Computed values

## ordered Rb0.5K1.5CuAs in Pm, #6
PBEsol results
calculated largest energy gap near the Fermi level: 1.034 eV
calculated electronic gap between occupied and empty levels: 1.034 eV

## Cu2CdGeS3Se in Cm, #8, Ag-for-Cd substitution (AgCd), 1 in 4
r2SCAN results
calculated largest energy gap near the Fermi level: 0.682 eV
calculated electronic gap between occupied and empty levels: 0.000 eV

## ordered Mg0.75Cd0.125Zn0.125S in P4/mmm, #123, As-for-S substitution (AsS) (next to 6 Mg), 1 in 16
HSE06 results
remark: doubtful
calculated largest energy gap near the Fermi level: 0.426 eV
net spin magnetisation per cell: 1 μ_B
maximum atom-resolved spin moment: 0.444 μ_B

## skutterudite CeRu4P12, neutral antisite P on the Ru sublattice (PRu), 34-atom cell
B3LYP results
remark: doubtful: the moment doesn't fit the electron count, so bands are partly filled on this k-mesh
calculated largest energy gap near the Fermi level: 0.368 eV
calculated electronic gap between occupied and empty levels: 0.000 eV
net spin magnetisation per cell: 1.5 μ_B
maximum atom-resolved spin moment: 0.958 μ_B
measured: undoped CeRu4P12 (filled skutterudite, Im-3): band gap = 0.09 eV (resistivity)

## Sr3V2O8 in R-3m, #166, Al-for-vanadium substitution (Al_V), 1 in 8
HSE06 results
calculated largest energy gap near the Fermi level: 3.377 eV
calculated electronic gap between occupied and empty levels: 1.530 eV
net spin magnetisation per cell: 2 μ_B
maximum atom-resolved spin moment: 0.540 μ_B
measured: undoped Sr3V2O8 (rhombohedral, R-3m): optical gap = 3.85 eV (fundamental absorption boundary, optical absorption)

## CsCrSe2 in R-3m, #166
HSE06 results
calculated largest energy gap near the Fermi level: 1.694 eV
calculated electronic gap between occupied and empty levels: 1.694 eV
maximum atom-resolved spin moment: 3.253 μ_B

## ScInAl2N4 in P3m1, neutral In-on-Sc antisite (site 2 of 2), 48-atom cell
PBEsol results
calculated largest energy gap near the Fermi level: 0.836 eV
calculated electronic gap between occupied and empty levels: 0.836 eV

## chalcopyrite CuAlS2, vanadium-for-Al substitution, 1 in 8
r2SCAN0 results
calculated largest energy gap near the Fermi level: 3.241 eV
calculated electronic gap between occupied and empty levels: 3.241 eV
net spin magnetisation per cell: 2 μ_B
maximum atom-resolved spin moment: 1.842 μ_B
measured: undoped CuAlS2 (I-42d): band gap = 3.45 eV

## Na2MnP2O7 in P-1, #2
GW (G0W0@r2SCAN) results
calculated largest energy gap near the Fermi level: 5.929 eV
calculated electronic gap between occupied and empty levels: 5.929 eV

## YSc2GaN4 in R3m, #160
HLE17 results
calculated largest energy gap near the Fermi level: 0.769 eV
calculated electronic gap between occupied and empty levels: 0.769 eV

## ordered In0.25Al0.75As in P3m1, #156
r2SCAN results
calculated largest energy gap near the Fermi level: 1.536 eV
calculated electronic gap between occupied and empty levels: 1.536 eV

## ordered GeSe0.75Te0.25 in Pm, #6, neutral vacancy on the Se sublattice (VSe) (site 1 of 3), 32-atom cell
sX-LDA results
calculated largest energy gap near the Fermi level: 0.467 eV
calculated electronic gap between occupied and empty levels: 0.467 eV

## MgSeO3 in Pnma, #62, P-for-O substitution (PO) (site 2 of 2), 1 in 24
vdW-DF results
calculated largest energy gap near the Fermi level: 1.927 eV
calculated electronic gap between occupied and empty levels: 0.833 eV

## ordered Sc0.125In0.375Al0.5N in P3m1, #156
BEEF-vdW results
calculated largest energy gap near the Fermi level: 0.814 eV
calculated electronic gap between occupied and empty levels: 0.814 eV

## ordered In0.375Ga0.625Se0.5S0.5 in P1, #1, neutral vacancy on the Se sublattice (VSe) (site 1 of 4), 32-atom cell
SCAN0 results
calculated largest energy gap near the Fermi level: 1.955 eV
calculated electronic gap between occupied and empty levels: 1.955 eV

## Al7As5Sb2 in Cm, #8
r2SCAN results
calculated largest energy gap near the Fermi level: 0.925 eV
calculated electronic gap between occupied and empty levels: 0.925 eV

## Ga2SeS in P-6m2, Hg substituting for Ga (site 2 of 4), 1 in 24
r2SCAN+rVV10 results
calculated largest energy gap near the Fermi level: 1.033 eV
calculated electronic gap between occupied and empty levels: 0.000 eV

## ordered In0.875Ga0.125P0.5As0.5 in R3m, #160, neutral P self-interstitial (P_i), 48-atom cell
vdW-DF results
remark: doubtful
calculated largest energy gap near the Fermi level: 0.284 eV

## BiGaTeO6 in P312, #149
HSE06 results
calculated largest energy gap near the Fermi level: 3.585 eV
calculated electronic gap between occupied and empty levels: 3.585 eV
measured: band gap = 3.49 eV (298 K, UV-vis diffuse reflectance)

## B4P2AsSb in P-4m2, #115, S-for-As substitution (SAs), 1 in 8
HSE06 results
calculated largest energy gap near the Fermi level: 1.190 eV
calculated electronic gap between occupied and empty levels: 0.000 eV

## Sb4STe5 in Pm, Br substituting for Te (site 2 of 5), 1 in 20
PBEsol+D3 results
calculated largest energy gap near the Fermi level: 0.291 eV
calculated electronic gap between occupied and empty levels: 0.000 eV

## chalcopyrite AgGaS2, Ti-for-Ag substitution (TiAg), 1 in 8
HSE06 results
remark: doubtful: the moment doesn't fit the electron count, so bands are partly filled on this k-mesh
calculated largest energy gap near the Fermi level: 0.974 eV
calculated electronic gap between occupied and empty levels: 0.000 eV
net spin magnetisation per cell: 2.75 μ_B
maximum atom-resolved spin moment: 1.646 μ_B
measured: undoped AgGaS2 (chalcopyrite, I-42d): band gap = 2.69 eV (300 K, direct)

## VTaO4 in P2/c, #13, neutral vacancy on the vanadium sublattice (v_V), 24-atom cell
HSE06 results
remark: doubtful
calculated largest energy gap near the Fermi level: 2.182 eV

## Cs2AuH5 in I4mm, #107
HSE06 results
remark: doubtful
calculated largest energy gap near the Fermi level: 2.272 eV